First-principles data

[r²SCAN+D3(BJ)] SnHgSe2 (space group Cm), sheet, 2 layers (remark: doubtful): conduction band minimum below the vacuum level = 4.6 eV
[DFT-PBEsol] (0 1 0) M'-type yttrium tantalate surface, 10.8 Å thin film: conduction band minimum below the vacuum level = 3.5 eV
[r²SCAN+D3(BJ)] (11-20) InAlPSb surface (space group R3m, #160), 4.3 Å thin film: conduction band minimum below the vacuum level = 3.6 eV
[HSE06@PBE] SnGeS2Se2 (space group C2/m, #12), two-dimensional crystal, 1-layer: conduction band minimum below the vacuum level = 5.4 eV
[DFT (LDA)] orthorhombic GeS (space group Pnma), sheet, 3 layers: conduction band minimum below the vacuum level = 3.7 eV [measured: GeS (Pnma): electron affinity = 4.11 eV (photoemission ionisation energy minus band gap)]
[HSE06@PBE] Ga3Se2S (space group Cm), sheet, 2 layers: conduction band minimum below the vacuum level = 3.6 eV
[DFT-PBEsol] (10-10) Al5GaN6 surface (space group P31m, #157), 14.1 Å thin film: conduction band minimum below the vacuum level = 2.9 eV
[DFT-PBEsol] zinc-blende BP (space group F-43m), (110) surface, 16.0 Å film: conduction band minimum below the vacuum level = 5.2 eV
[DFT-PBE] (0 1 0) NaLiAl2O4 surface (space group C2/m, #12), 4.3 Å thin film: conduction band minimum below the vacuum level = 2.5 eV
[WC] (11-20) KO3Br surface (space group R3m, #160), 5.9 Å thin film: conduction band minimum below the vacuum level = 2.1 eV
[BLYP+D3(BJ)] CdI2, Tl substituting for Cd in a sheet, 1 in 12: conduction band minimum below the vacuum level = 5.5 eV
[DFT-HSE06] (11-20) Hg2Zn3S4Se surface (space group R3m, #160), 7.9 Å thin film: conduction band minimum below the vacuum level = 4.1 eV
[DFT-PBEsol] MgV2O6 (magnesium metavanadate) (space group C2/m, #12), (0 1 0) face, 3.5 Å thin film: conduction band minimum below the vacuum level = 4.9 eV
[PBE+D3] (11-20) ZnHgSTe surface (space group P3m1, #156), 4.3 Å thin film: conduction band minimum below the vacuum level = 3.3 eV
[HSE06@PBE] NaLiCl2 (space group R-3m), (11-20) surface, 5.6 Å film: conduction band minimum below the vacuum level = 1.6 eV
[HSE06@PBE] (1 0 0) In3Ga2AlP6 surface (space group C2, #5), 6.0 Å thin film: conduction band minimum below the vacuum level = 4.6 eV
[PBE+D3(BJ)] ZrTiSn2S8 (space group P2, #3), two-dimensional crystal, 2-layer stack: conduction band minimum below the vacuum level = 5.8 eV
[DFT-PBEsol] (1 1 0) SrCaTe2 surface (space group P4/mmm, #123), 12.9 Å thin film: conduction band minimum below the vacuum level = 2.9 eV
[DFT (LDA)] Sb4Se3Te3, S substituting for Se (6-fold site) in a sheet, 1 in 6: conduction band minimum below the vacuum level = 4.8 eV
[HSE06@PBE] (0001) CaMg2Sb2 surface (space group P-3m1, #164), 7.5 Å thin film: conduction band minimum below the vacuum level = 2.1 eV
[DFT-r2SCAN] (0 1 0) GaAl4AsSb4 surface (space group P1, #1), 8.7 Å thin film: conduction band minimum below the vacuum level = 4.1 eV
[PBE+D3(BJ)] Mg4H2O5 (space group P-3m1, #164), two-dimensional crystal, 1-layer: conduction band minimum below the vacuum level = 1.0 eV
[DFT-HSE06] (1 1 0) ZB gallium(III) arsenide surface, 10.1 Å thin film: conduction band minimum below the vacuum level = 4.0 eV [measured: electron affinity = 4.07 eV (single crystal, (110) face, photoelectric threshold minus gap)]
[RPBE] (10-10) MgCdSe2 surface (space group P6_3mc, #186), 7.5 Å thin film: conduction band minimum below the vacuum level = 4.1 eV
[DFT (LDA)] GeSiP2 (space group Cm), (010) surface, 3.5 Å film: conduction band minimum below the vacuum level = 4.6 eV
[HSE03] (11-20) CdHgSSe surface (space group R3m, #160), 4.2 Å thin film: conduction band minimum below the vacuum level = 3.8 eV
[PBE+D3(BJ)] WSSe (space group R3m), sheet, 4 layers (remark: doubtful): conduction band minimum below the vacuum level = 5.6 eV
[rev-vdW-DF2] AlSe (aluminum monoselenide) (space group C2/m, #12), two-dimensional crystal, 2-layer stack: conduction band minimum below the vacuum level = 3.7 eV
[DFT-PBE] Hg2STe (space group R3m), (11-20) surface, 8.8 Å film: conduction band minimum below the vacuum level = 4.4 eV
[DFT-PBE] InAlAsSb (space group R3m), (11-20) surface, 8.7 Å film: conduction band minimum below the vacuum level = 4.0 eV
[r²SCAN+rVV10] (1 1 0) zinc-blende magnesia surface, 6.4 Å thin film: conduction band minimum below the vacuum level = 2.4 eV [measured: MgO (Fm-3m): electron affinity = 1 eV]
[HSE06@PBE] (11-20) CdZnSe2 surface (space group P3m1, #156), 4.1 Å thin film: conduction band minimum below the vacuum level = 3.3 eV